Simulation summary

dialuminum trisulfide in R-3c | MACE-MPA-0 (machine-learned potential) (remark: without LO-TO splitting) | highest-frequency Γ mode without LO–TO splitting: 373 1/cm
InPb in C2/m | DFT (r2SCAN) | DOS within ~0.2 eV of EF: 0.435 states/eV per atom | mean Fermi speed: 11.27 10⁵ m/s
Bi2Te2Se, two-dimensional (2D) nanosheet, in-plane εxx = εyy = +0.75% | DFT (r2SCAN) | average electron effective mass: 0.11 m₀
SrMn2B2O6 in I-42m | PBE+U | unit-cell edge length a: 9.381 Å | c-axis length: 6.993 Å
indium monobismuthide in P4/nmm, +0.5% biaxial strain parallel to (001) | DFT (PBE) | unit-cell edge length a: 4.995 Å | c-axis length: 4.980 Å | D_calc: 8.654 g cm⁻³ | mean NN distance: 3.172 Å | min. In–1NN distance: 3.172 Å | longest In–neighbour distance in the first coordination sphere: 3.922 Å; vs lab value: unstrained InBi (tetragonal PbO (B10) type, P4/nmm): a = 5.015 Å (X-ray diffraction)
CuI2 in P4/mmm | PBE+D3(BJ) | volume: 37.4 Å3/atom
ordered AlP0.2As0.8 in R3m, -0.5% biaxial strain parallel to (0001) | vdW-DF-cx | average electron effective mass: 0.32 m₀
ordered Sn0.3Si0.7 in I-4m2, under uniaxial strain of -1.5% in the [001] direction | DFT (r2SCAN) | strain averaged over the two transverse directions: 0.442 %
TaSi5Ge6 in C2 | DFT (PBE) (remark: doubtful: it includes the strain energy of another functional's geometry) | enthalpy of formation: 0.30 eV per atom
ordered ZnS0.5Se0.5 in P-4m2 | DFT-LDA | volume: 20.2 Å3/atom
ordered Ga0.5Al0.5N in Cm, under uniaxial strain of +0.5% in the [010] direction | MACE-MPA-0+D3(BJ) (machine-learned potential) | volume: 11.0 Å3/atom
β-indium(II) selenide, -4.5% biaxial strain parallel to (0001) | PBE+D3 (remark: without LO-TO splitting) | highest-frequency Γ mode without LO–TO splitting: 240 1/cm; vs lab value: unstrained InSe (P63/mmc): highest zone-centre phonon = 227 cm⁻¹ (micro-Raman at room temperature)
ZnSnN2 in P3m1 | PBE+D3 | volume: 14.1 Å3/atom
Hf3Mo3C2N4 in P3m1, +1.5% biaxial strain parallel to (11-20) | DFT-LDA | ε⊥ (normal to the (11-20) plane): -1.055 %
SnSe2 in Ibam | r2SCAN+D3(BJ) | calculated band gap Eg: 1.59 eV; vs lab value: SnSe2 (P-3m1): band gap = 1.0 eV
PbSi3C4 in Amm2, Imm2 site ordering | PBE+D3(BJ) (remark: doubtful: it includes the strain energy of another functional's geometry) | energy relative to the Amm2 ordering: -0.006 meV per atom
ordered Sn0.25Ge0.75O2 in Immm | SevenNet-l3i5 (machine-learned potential) | volume: 10.5 Å3/atom
Pb3ZrTi2O9 in P4mm | PBE0 | calculated band gap Eg: 3.86 eV
BiMnS3 in C2/m | r2SCAN+rVV10 | calculated band gap Eg: 0.43 eV
HfNbO4 in R-3m | PET-OMat-S (machine-learned potential) | volume: 10.8 Å3/atom
AgCu4NiSn2 in Pm, -0.8% biaxial strain in the (010) plane | MACE-MPA-0 (machine-learned potential) | energy relative to the unstrained structure: 0.885 meV per atom | average in-plane normal stress (+ tensile, − compressive): -1.214 GPa
WO2 in P21/c | DFT (PBE) (remark: without LO-TO splitting) | highest-frequency Γ mode without LO–TO splitting: 695 1/cm
manganese monotelluride in Cmcm | WC | DOS within ~0.4 eV of EF: 0.500 states/eV per atom | largest local spin magnetic moment μ_spin: 3.840 μB; vs lab value: MnTe (NiAs type, P63/mmc): ordered moment = 5 μB (for Mn)
MoCrSb4 in P2/m, -1.5% biaxial strain in the (001) plane | DFT (PBEsol) | unit-cell edge length a: 5.983 Å | unit-cell edge length b: 3.172 Å | c-axis length: 6.972 Å | D_calc: 7.970 g cm⁻³ | mean NN distance: 2.669 Å | min. Cr–1NN distance: 2.656 Å